We ran PBE on Pb3ZrTi2O9 in Cmm2 (at 2.5 GPa) and found that its volume is 13.6 Å³/atom.

When WMoS2Se2 in P-6m2 (under biaxial strain of -1% in the (0001) plane) is calculated with rev-vdW-DF2, the volume is 19.2 Å³/atom.

We ran r2SCAN on GeScSbSe2Te2 in I-4m2 (+1.2% uniaxial strain along [001]) and found that its volume is 28.3 Å³/atom.

We ran PBEsol on PtCu3Al4 in P4/mmm (under biaxial strain of +1.5% in the (001) plane) and found that its volume is 13.6 Å³/atom.

We ran PBEsol on body-centered cubic Ti and found that its volume is 16.5 Å³/atom. In the lab, it shows a volume of 17.68 Å³/atom (298 K, diffraction).

We ran LDA on Ga5AlP5As in Cm (under biaxial strain of +1% in the (001) plane) and found that its volume is 20.5 Å³/atom.

We ran r2SCAN on Sc2TaVO8 in I-4 and found that its volume is 10.7 Å³/atom.

When Sc4SiO8 in C2/m (under 1.5 GPa) is calculated with PBEsol, the volume is 11.2 Å³/atom.

We ran PBE on Pr4NiIn in F-43m and found that its volume is 29.2 Å³/atom.

When GeSnO4 in C2 is calculated with optB88-vdW, the volume is 17.2 Å³/atom.

When CrFe2CoNi8 in P4/mmm is calculated with MACE-MPA-0 (machine-learned potential), the volume is 11.2 Å³/atom.

When TiO2 in P3221 (under biaxial strain of +0.8% in the (0001) plane) is calculated with GFN1-xTB (tight binding), the volume is 17.1 Å³/atom. In experiments on unstrained TiO2 (P42/mnm), the volume is 10.41 Å³/atom (diffraction).

When SnSi3O8 in Pmmm (+2% biaxial strain in the (001) plane) is calculated with PBEsol, the volume is 9.3 Å³/atom.

We ran r2SCAN on YInAlN3 in P-3m1 (P-3m1 site ordering, fraction of unlike pairs = 33%) and found that its volume is 11.8 Å³/atom.

We ran PBEsol on rock-salt PbS in Fm-3m (under 2 GPa) and found that its volume is 24.9 Å³/atom. In the lab, PbS (Fm-3m) at ambient pressure shows a volume of 25.91 Å³/atom (150 K, diffraction).

We ran rigid-ion Morse (force field) on MgZnO2 in P-4m2 (+1% biaxial strain in the (001) plane) and found that its volume is 11.9 Å³/atom.